DFT results

Within MS2, W3Rh2Pt (P3m1) is found to have a volume of 14.9 Å³/atom. Cu$_{3}$Zn (P4/mmm) was studied in PBEsol, where its volume equals 11.8 Å³/atom. ordered Mo$_{0.5}$W$_{0.5}$Pt$_{5}$ (C2/m) was studied in HSE06, where its volume equals 15.1 Å³/atom. RbLiMgCl$_{4}$ (I4mm) was studied in rSCAN, where its volume equals 27.1 Å³/atom. Cd$_{4}$ZnSTe$_{4}$ (R3m) was studied in r2SCAN, where its volume equals 31.8 Å³/atom. Within PBEsol, Hf$_{2}$GeN (P6$_{3}$/mmc) (biaxially strained by +1.2% in the (0001) plane) is found to have a volume of 15.1 Å³/atom. Within r²SCAN+rVV10, La3Y2LuSb3Bi3 (No. 8) is found to have a volume of 32.6 Å³/atom. Within HSE06, SrPbSe$_{2}$ (P4/mmm) is found to have a volume of 30.1 Å³/atom. MgGeP2O8 (C2/m) (-1% uniaxial strain along [001]) was studied in LDA, where its volume equals 10.1 Å³/atom. Within HSE06, IrAg$_{2}$In$_{3}$ (P2/m) is found to have a volume of 19.2 Å³/atom. Within r²SCAN+D3(BJ), InGa2Al3Se3S3 (P31m) is found to have a volume of 24.0 Å³/atom. Within HSE06, AgCuCdSiSe$_{4}$ (I$\bar{4}$) (uniaxial strain ∥ [110]: +2.4%) is found to have a volume of 24.4 Å³/atom. Pb4SSeTe2 (R3m) was studied in MACE-MPA-0 (machine-learned potential), where its volume equals 34.4 Å³/atom. In experiments on unstrained Si (Fd-3m), the volume is 20.02 Å³/atom (298 K, diffraction). Within spline MEAM (force field), elemental silicon (C2/m) (biaxially strained by +3% in the (001) plane) is found to have a volume of 21.1 Å³/atom. Within PET-OMAD-S (machine-learned potential), NaYRuH$_{6}$ (F$\bar{4}$3m) (biaxially strained by -0.8% in the (111) plane) is found to have a volume of 9.2 Å³/atom. Experimentally, unstrained HgTe (F-43m) has a volume of 33.85 Å³/atom (diffraction). Within r2SCAN, cubic mercury(II) telluride (F$\bar{4}$3m) (uniaxial strain ∥ [111]: +2%) is found to have a volume of 35.8 Å³/atom. Within r²SCAN+rVV10, Ag$_{2}$CdSe$_{4}$ (I4$_{1}$/a) (2 GPa) (remark: doubtful: the cell's symmetry or starting geometry may have kept it from a lower structure) is found to have a volume of 21.9 Å³/atom. B$_{2}$AsP (P$\bar{4}$m2) (periodic 1/1 multilayer) was studied in CHGNet 0.3.0 (machine-learned potential), where its volume equals 12.7 Å³/atom. ordered Ga$_{0.8}$Al$_{0.2}$Sb (Imm2) was studied in PBEsol, where its volume equals 28.7 Å³/atom. CaRh$_{3}$GaGe (P$\bar{6}$m2) was studied in r²SCAN+D3(BJ)-ATM+SOC, where its volume equals 16.9 Å³/atom. ordered PbS$_{0.5}$Se$_{0.5}$ (I4$_{1}$/amd) (2 GPa) was studied in r²SCAN-L, where its volume equals 27.3 Å³/atom. When SiO2 (P41212) is measured, the volume is 14.11 Å³/atom (10 K, diffraction). alpha-cristobalite SiO2 (P41212) was studied in AM05, where its volume equals 15.4 Å³/atom. Experimentally, GeO2 (P42/mnm) has a volume of 9.23 Å³/atom (diffraction). germanium(IV) oxide (P1) was studied in PBEsol, where its volume equals 19.5 Å³/atom. B2 MgSc (Pm-3m) was studied in BEEF-vdW, where its volume equals 23.3 Å³/atom.